1. lutetium tantalate (space group P2/c), Ir at the Lu position, 1-in-4 replacement: r2SCAN+D3(BJ) computed widest gap near the Fermi level 2.209 eV, computed gap between filled and empty levels 2.209 eV
2. C4Hf2SiZr (space group P3m1), neutral Hf-on-Zr antisite, 32-site supercell: MVS computed widest gap near the Fermi level 1.541 eV, computed gap between filled and empty levels 1.541 eV
3. Ge2HfN8Si3 (space group R-3m), Al at the Si position, 1-in-6 replacement: HSE06 hybrid DFT computed widest gap near the Fermi level 2.159 eV, computed gap between filled and empty levels 0.000 eV
4. orthorhombic copper germanate, B at the Ge position, 1-in-8 replacement: HSE06+D3(BJ) (remark: not the ground state) computed widest gap near the Fermi level 2.631 eV, computed gap between filled and empty levels 0.000 eV, net spin moment of the cell 7 μB, largest spin moment on one atom 0.750 μB [experimental value: undoped CuGeO3 (orthorhombic chain germanate, Pmma): band gap = 3.5 eV (optical absorption)]
5. zirconium orthosilicate (space group I4_1/amd), Cd at the Si position, 1-in-6 replacement: HSE06 hybrid DFT computed widest gap near the Fermi level 3.050 eV, computed gap between filled and empty levels 2.329 eV, net spin moment of the cell 2 μB, largest spin moment on one atom 0.511 μB [experimental value: undoped ZrSiO4 (I41/amd): band gap = 7.1 eV (estimate from synchrotron-excited luminescence spectra)]
6. SiO2 (space group P1): r2SCAN meta-GGA computed widest gap near the Fermi level 6.519 eV, computed gap between filled and empty levels 6.519 eV [experimental value: SiO2 (phase not stated): band gap = 9.0 eV (indirect)]
7. Ge3Si2 (space group I-4m2): DSH computed widest gap near the Fermi level 0.933 eV, computed gap between filled and empty levels 0.933 eV [experimental value: Si0.4Ge0.6 (alloy, amorphous): optical gap = 1.41 eV (film, hydrogenated alloy)]
8. AsBi2S2 (space group C2/m), Sb at the Bi position (3-fold site), Sb doping level: 8.33%: DD-r2SCANH computed widest gap near the Fermi level 0.816 eV, computed gap between filled and empty levels 0.816 eV
9. ZnN6 (space group C2), Tl substituting for Zn, 1 in 4: HSEsol (remark: doubtful: the cell isn't fully relaxed) computed widest gap near the Fermi level 2.684 eV, computed gap between filled and empty levels 0.840 eV, net spin moment of the cell 1 μB, largest spin moment on one atom 0.209 μB
10. Sc3In3Al2N8 (space group P3m1), neutral Sc-on-Al antisite (site 1 of 2), 32-atom cell: r2SCAN+rVV10 computed widest gap near the Fermi level 2.193 eV, computed gap between filled and empty levels 2.193 eV
11. GePt4Si3Ti4 (space group R3m), neutral vacant Si site (site 1 of 3), 36-site supercell: HSE06 hybrid DFT computed widest gap near the Fermi level 0.291 eV, computed gap between filled and empty levels 0.000 eV, net spin moment of the cell 2 μB, largest spin moment on one atom 0.260 μB
12. BCuSSe (space group I2_12_12_1), P at the S position, 1-in-8 replacement: HSE06 hybrid DFT computed widest gap near the Fermi level 1.460 eV, computed gap between filled and empty levels 0.772 eV, net spin moment of the cell 1 μB, largest spin moment on one atom 0.187 μB